[r²SCAN] beta-tridymite silicon dioxide in P6₃/mmc, at 2 GPa: lattice constant a = 5.214 Å, lattice constant c = 8.506 Å, density = 1.992 g/cm³, mean distance to the nearest neighbour = 1.596 Å, shortest distance from O to its first shell of neighbours = 1.596 Å, longest distance from O to its first shell of neighbours = 1.596 Å; vs observed: SiO2 (high tridymite, P63/mmc) at ambient pressure: density = 2.2 g/cm³ (high-temperature form); SiO2 (α-tridymite, P63/mmc) at ambient pressure: a = 5.01, c = 8.18 Å (hexagonal cell)
[r²SCAN] LiZn₃ in P6₃/mmc: volume = 13.8 Å³ per atom
[GW (G0W0 from LDA)] Na₂AgI₃ in P3̄m1: calculated band gap = 3.85 eV
[LDA] Zn₄ZrP₂As₂ in P4/mmm: volume = 18.6 Å³ per atom
[GW (G0W0 from PBEsol)] Al₄Te₂SeS in P3m1, (0001) in-plane biaxial strain of +1.5%: calculated smallest direct gap = 1.795 eV
[LDA] TaPt₂Se₄Te₂ in C2/m, constrained to the VPt₂Se₄Te₂ lattice: density of states within about 0.2 eV of the Fermi level = 0.659 states/eV per atom
[rev-vdW-DF2] Ge₂As₂Te₅ in P3̄m1, under uniaxial strain of +2% in the [112̄0] direction (remark: doubtful: the gap is so narrow that the bands may be inverted): hole mass (harmonic mean over directions) = 0.160 m_e
[r²SCAN] CuPbAlAs₂ in Pmmm: formation energy = 0.17 eV per atom
[PBE] InGaSb2 in P3m1: volume = 33.3 Å³ per atom
[PET-OMat-S (machine-learned potential)] HfZrSi₂O₈ in I4̄m2, under uniaxial strain of -2.4% in the [100] direction: energy relative to the unstrained cell = 7.203 meV/atom, uniaxial stress, positive in tension = -8.924 GPa
[SevenNet-0 (machine-learned potential)] Ag2HgSiTe4 in I-42m (remark: without LO-TO splitting): highest zone-center phonon = 314 cm⁻¹
[r²SCAN] ordered Ga₀.₅Al₀.₅P in Pmn2₁, constrained to the GaAlAs₂ lattice (remark: doubtful: the result may have an error that comes from the set-up or the analysis): electron effective mass = 0.20 electron masses
[PBEsol] ordered HfS₀.₅Se₁.₅ in C2: density = 5.683 g/cm³, mean distance to the nearest neighbour = 2.452 Å, lattice constant a = 8.270 Å, lattice constant b = 10.70 Å, lattice constant c = 8.265 Å, β of the conventional cell = 90.31 °
[PBE] iron diantimonide in Pnnm: density = 8.036 g/cm³, mean distance to the nearest neighbour = 2.575 Å, lattice constant a = 5.756 Å, lattice constant b = 6.504 Å, lattice constant c = 3.304 Å, mean distance from the Sb site to its 4 nearest neighbours = 2.671 Å; vs observed: density = 8.154 g/cm³ (loellingite, 298 K), a = 5.833, b = 6.538, c = 3.197 Å (diffraction, on the paper's own axes)
[MACE-MPA-0 (machine-learned potential)] KLaSn₂O₆ in P4/mmm: lowest optical phonon at the zone centre (negative if imaginary) = 48.62 cm⁻¹
[PBEsol+D3] cubic cadmium telluride, (001) in-plane biaxial strain of -0.75%: calculated smallest direct gap = 0.757 eV; vs observed: unstrained CdTe (F-43m): band gap = 1.44 eV
[PBE+D3(BJ)] W₃MoS₄Te₄ in Pm, under uniaxial strain of +1% in the [010] direction: volume = 21.4 Å³ per atom
[PET-OMat-S (machine-learned potential)] NbSSe in P-6m2, P-6m2 order with 35% unlike pairs (remark: doubtful: it includes the strain energy of another functional's geometry): formation energy = -0.90 eV per atom
[PBE] LaLuAl2O6 in I-42m: calculated band gap = 3.91 eV
[PET-MAD-S 1.6 (machine-learned potential)] ZrTaSi2 in Pmmm (remark: without LO-TO splitting): highest zone-center phonon = 400 cm⁻¹
[LDA] In8WSSe6 in P3m1: density of states within about 0.4 eV of the Fermi level = 0.272 states/eV per atom
[MEAM (force field)] L11 CoPt: volume = 13.6 Å³ per atom; vs observed: CoPt (P4/mmm): volume = 13.34 Å³/atom (diffraction)
[PBEsol] Mg₅Hg₂O₇ in R3̄m: electron effective mass = 0.25 electron masses
[PBEsol] Y₃ScSi₆N₈O₆ in Cm, under uniaxial strain of +0.5% in the [100] direction: lattice constant a = 10.68 Å, lattice constant b = 10.70 Å, lattice constant c = 4.838 Å, density = 4.136 g/cm³, mean distance to the nearest neighbour = 1.784 Å, shortest distance from Y to its first shell of neighbours = 2.336 Å
[PBEsol] Ag₂TaNbO₆ in R3, (112̄0) in-plane biaxial strain of +1.6%: energy relative to the unstrained cell = 4.024 meV/atom, mean in-plane stress, positive in tension = 3.321 GPa
[MACE-MPA-0 (machine-learned potential)] Ga₂AlInO₆ in R3 (remark: without LO-TO splitting): highest zone-center phonon = 647 cm⁻¹
[PBE+D3(BJ)] Zn₃CdS₃Se in Amm2 (remark: doubtful: it includes the strain energy of another functional's geometry): formation energy = -0.73 eV per atom
[MACE-MPA-0 (machine-learned potential)] InAsO4 in P3121: formation energy = -1.50 eV per atom; vs observed: InAsO4 (phase not stated): formation enthalpy = -233.8 kcal/mol (298 K)
[revTPSS] Hf₂Au in I4/mmm, under uniaxial strain of -1.5% in the [100] direction: density of states within about 0.2 eV of the Fermi level = 0.349 states/eV per atom, mean Fermi velocity = 5.153 10⁵ m/s, energy relative to the unstrained cell = 2.021 meV/atom, uniaxial stress, positive in tension = -2.308 GPa
[LDA] Cr₂MnFe in P4/mmm: density of states within about 0.2 eV of the Fermi level = 1.511 states/eV per atom, spin polarisation near the Fermi level = 41.97 %, largest spin moment on one atom = 1.355 μB
[PBE] ZnMnNiO₄ in Imma (remark: doubtful): largest spin moment on one atom = 2.343 μB
[PBE] Cd₃Zn₂S₄Se in R3m: calculated band gap = 0.63 eV